Simulation summary

| Formula | Symmetry | System | Method | Remark | Result | measured |
|---|---|---|---|---|---|---|
| NaLi3H4 | Pmmm | -1.5% biaxial strain in the (100) plane | HSE06@PBE | - | calculated lowest direct bandgap 4.572 eV | - |
| Sr₃In₃Si₂TaO₁₄ | P321 | - | PBE | - | directionally averaged hole effective mass (harmonic mean) 3.485 m0 | - |
| CaCdCl₄ | P2/m | - | PBE+D4 | - | Voigt–Reuss–Hill shear modulus 9.76 GPa; polycrystalline Young's modulus (Hill) 25.12 GPa; ν_VRH 0.287 | - |
| CaPd₂Si₂ | I4/mmm | - | LDA | doubtful: it includes the strain energy of another functional's geometry | E_form -0.84 eV atom⁻¹ | - |
| NaNbO₃ | R3m | +1.5% biaxial strain in the (0001) plane | PBE+D3(BJ)-ATM+SOC | - | calculated lowest direct bandgap 3.408 eV | unstrained NaNbO3 (Pbcm): smallest direct gap = 4.45 eV (295 K, spectroscopic ellipsometry) |
| CuCo₂ | P3̄m1 | - | PBEsol | doubtful | DOS near E_F (about ±0.2 eV) 0.753 states/eV per atom; electron spin polarization in an energy window around E_F -56.84 % | - |
| LiBiBr₄ | - | ultrathin sheet | PBE | - | calculated lowest direct bandgap 2.679 eV | - |
| Gd₂CuO₄ | I4/mmm | on the lattice of Pr2CuO4 | PW91 | doubtful | DOS near E_F (about ±0.2 eV) 0.115 states/eV per atom; electron spin polarization in an energy window around E_F 14.02 % | - |
| SmPd₂Ga₂ | I4/mmm | +2% biaxial strain in the (110) plane | LDA | - | volume 18.2 Å³ per atom | unstrained SmPd2Ga2 (I4/mmm): volume = 18.52 Å³/atom (298 K, diffraction) |
| ζ′-Ag₂Ga | - | - | LDA | - | E_form -0.07 eV atom⁻¹ | - |
| SrHfO₃ | Amm2 | - | PBEsol | - | calculated band-gap energy 3.71 eV | SrHfO3 (cubic perovskite, Pm-3m): band gap = 6.1 eV |
| YScIn₂N₄ | R3̄m | - | MACE-MPA-0 (machine-learned potential) | without LO-TO splitting | highest phonon wavenumber at q = 0 (without LO–TO splitting) 491 cm-1 | - |
| Th2N2Se | I4/mmm | on the lattice of Th2N2Te | r2SCAN | - | lowest q = 0 optical phonon frequency ν_opt (minus sign if imaginary) -27.38 cm-1; ε_∞ (isotropic average) 7.508; orientationally averaged refractive index in the long-wavelength limit 2.740 | - |
| LaCeBr₆ | P6̄ | - | HSE06 | - | calculated band-gap energy 3.95 eV | - |
| ordered Ta₀.₅Nb₀.₅Al₃ | P6̄m2 | - | PBEsol | - | DOS near E_F (about ±0.2 eV) 0.477 states/eV per atom | - |
| ordered Hf₀.₇₅Ti₀.₂₅N | Cmmm | -2% biaxial strain in the (100) plane | PBE | - | DOS near E_F (about ±0.2 eV) 0.355 states/eV per atom; E_strained − E_unstrained 15.64 meV atom⁻¹; ⟨σ_∥⟩ (tension positive) -11.28 GPa | - |
| In₃NPAs | P3m1 | - | revPBE | - | lowest q = 0 optical phonon frequency ν_opt (minus sign if imaginary) 42.08 cm-1 | - |
| TiSn2SiO8 | P3m1 | - | r2SCAN | - | directionally averaged hole effective mass (harmonic mean) 3.112 m0 | - |
| PtNiGe | Amm2 | - | r2SCAN | - | E_form -0.33 eV atom⁻¹ | - |
| Pb₉Si₇ | Cm | - | PET-MAD-S 1.6 (machine-learned potential) | without LO-TO splitting | highest phonon wavenumber at q = 0 (without LO–TO splitting) 400 cm-1 | - |
| RbI | Fm3̄m | on the lattice of RbBr | r2SCAN | - | ε_∞ (isotropic average) 2.959; orientationally averaged refractive index in the long-wavelength limit 1.720; n_e − n_o 0.000 | unstrained RbI (NaCl structure, Fm-3m): electronic permittivity = 2.63 (square of refractive index); unstrained RbI (cubic, Fm-3m): refractive index = 1.6474 (at 589 nm, 298 K) |
| zinc blende GaP | - | - | PBE | - | volume 20.9 Å³ per atom | volume = 20.24 Å³/atom (diffraction) |
| beta-InSe | - | +1.6% biaxial strain in the (0001) plane | PBE+D3 | without LO-TO splitting | highest phonon wavenumber at q = 0 (without LO–TO splitting) 220 cm-1 | unstrained InSe (P63/mmc): highest zone-centre phonon = 227 cm⁻¹ (micro-Raman at room temperature) |
| monoclinic ZrO₂ | P2₁/c | +3% biaxial strain in the (001) plane | PET-MAD-S 1.6 (machine-learned potential) | - | E_strained − E_unstrained 24.39 meV atom⁻¹; ⟨σ_∥⟩ (tension positive) 10.68 GPa | - |